First-principles data

| formula | space group | case | method | remark | result | experiment |
|---|---|---|---|---|---|---|
| SnSi4C2Ge3 | Cm, No. 8 | -1% (001) biaxial strain | r²SCAN | - | average DOS within approximately ±0.2 eV of the Fermi level 0.044 states/eV per atom; E_strained − E_unstrained 2.503 meV/atom; avg. in-plane stress (+ = tension) -2.312 GPa | - |
| 2H-CuInO2 | P6_3/mmc, No. 194 | - | PET-MAD-S 1.6 (machine-learned potential) | - | V/N 13.6 Å³/atom | CuInO2 (R-3m): volume 13.60 Å³/atom (diffraction) |
| diamond (C) | - | (001) plane strained biaxially by -3%, remaining dimensions unchanged | GGA-PBEsol | - | direction-averaged hole mass mh (harmonic mean) 0.326 m_0; E_strained − E_unstrained 41.12 meV/atom; avg. in-plane stress (+ = tension) -41.02 GPa | C (diamond, Fd-3m): hole mass 1.1 m_e (single crystal, effective mass from Hall data, natural p-type, Hall measurements) |
| NiAgSi4 | P4/mmm, No. 123 | -3% (001) biaxial strain | GGA-PBEsol | - | average DOS within approximately ±0.2 eV of the Fermi level 0.390 states/eV per atom; E_strained − E_unstrained 8.328 meV/atom; avg. in-plane stress (+ = tension) -2.234 GPa | - |
| KSc2CuO4 | C2/m | - | HSE03 | - | theoretical band-gap energy 3.93 eV | - |
| Al2SeS | R3m, No. 160 | - | HSE06@PBE | - | theoretical band-gap energy 2.02 eV | - |
| hexagonal FeGe | P6/mmm, No. 191 | without spin polarization | GGA-PBE | doubtful | average DOS within approximately ±0.4 eV of the Fermi level 1.564 states/eV per atom | - |
| ScGe2TaO6 | Fm-3m, No. 225 | - | DFT-LDA | - | electron band mass 0.28 m_0 | - |
| Tl4MnFe3O8 | C2/m, No. 12 | - | PBE+U | - | lattice constant a 14.61 angstrom; unit cell dimension b 6.164 angstrom; c 5.526 angstrom; angle β between the conventional lattice vectors a and c 106.5 ° | - |
| HfZrI8 | P2, No. 3 | - | GLLB-SC | - | theoretical band-gap energy 3.00 eV | - |
| Ge2Sb2Se2Te3 | Cm | +1.2% biaxial strain in the (001) plane | GGA-PBEsol | - | E_strained − E_unstrained 2.364 meV/atom; avg. in-plane stress (+ = tension) 1.193 GPa | - |
| Ge3Si5 | Cmm2 | at 2 GPa | HSE | - | theoretical direct gap Eg,dir 0.943 eV | - |
| In2Ga3Al3N8 | Pm, No. 6 | (100) plane strained biaxially by +1%, remaining dimensions unchanged | DFT-LDA | - | direction-averaged hole mass mh (harmonic mean) 0.521 m_0 | - |
| Y5InN6 | C2/m, No. 12 | - | GGA-PBEsol | - | electron band mass 0.28 m_0 | - |
| Cd4S2SeTe | Pmm2, No. 25 | at p = 3 GPa | rev-vdW-DF2 | - | lattice constant a 3.806 angstrom; unit cell dimension b 3.925 angstrom; c 12.27 angstrom; mass per unit volume 6.528 g/cm3; nearest-neighbor distance averaged over all atoms 2.683 angstrom; distance from selenium to the closest atom in its first coordination shell 2.758 angstrom | - |
| BePbAs2 | R3m, No. 160 | - | DFT-LDA | doubtful | compression modulus 63 GPa | - |
| TlInS2-II | - | - | MACE-MPA-0 (machine-learned potential) | without LO-TO splitting | highest optical phonon frequency at Γ 252 cm-1 | - |
| beta-LiAl | Fd-3m | -2% biaxial strain in the (111) plane | r²SCAN | - | V/N 15.5 Å³/atom | - |
| C54 NbSi2 | - | - | CHGNet 0.3.0 (machine-learned potential) | without LO-TO splitting | highest optical phonon frequency at Γ 283 cm-1 | - |
| GeTiCSn | P3m1, No. 156 | - | PET-OMat-S (machine-learned potential) | - | compression modulus 82 GPa | - |
| MoRu3 | P-6m2, No. 187 | - | GGA-PBEsol | - | V/N 13.8 Å³/atom | - |
| IrCoGe | P6_3/mmc, No. 194 | - | rSCAN | - | average DOS within approximately ±0.2 eV of the Fermi level 0.646 states/eV per atom | - |
| BaSrHf2O6 | Fm-3m | - | MACE-MPA-0 (machine-learned potential) | - | V/N 14.5 Å³/atom | - |
| Ag2In2Sn | Cm, No. 8 | +2% (100) biaxial strain | GGA-PBE | - | E_strained − E_unstrained 1.910 meV/atom; avg. in-plane stress (+ = tension) 0.650 GPa | - |
| ZnTe | Cmcm | - | MACE-MPA-0 (machine-learned potential) | - | V/N 24.2 Å³/atom | ZnTe (F-43m): volume 28.08 Å³/atom (diffraction) |
| MgInAlO4 | R3m | - | GGA-PBEsol | without LO-TO splitting | highest optical phonon frequency at Γ 701 cm-1 | - |
| ZrOHCl | Pmm2, No. 25 | +0.8% (001) biaxial strain | PW91 | - | average DOS within approximately ±0.2 eV of the Fermi level 0.576 states/eV per atom; mean carrier speed at the Fermi energy 2.147 10⁵ m/s | - |
| MgCdS2 | R3m, No. 160 | +2% (0001) biaxial strain | GGA-PBE | - | electron band mass 0.19 m_0 | - |
| RuCoNiSi6 | P3m1, No. 156 | - | MACE-MPA-0 (machine-learned potential) | - | heat of formation -0.39 eV per atom | - |
| WMo2 | Fmmm, No. 69 | same cell size and shape as NbMo2 | GGA-PBE | - | ν_VRH 0.293; polycrystalline longitudinal sound velocity 5.559 km/s; transverse sound velocity vt of the polycrystalline aggregate 3.010 km/s; elastic Debye temperature θD 393.0 K | - |
| YScGaN3 | P3m1, No. 156 | - | DFT-LDA | - | compression modulus 209 GPa | - |
| TaNbAsP | Pmm2, No. 25 | under uniaxial strain of +0.8% in the [010] direction | GGA-PBE | - | average DOS within approximately ±0.2 eV of the Fermi level 0.145 states/eV per atom | - |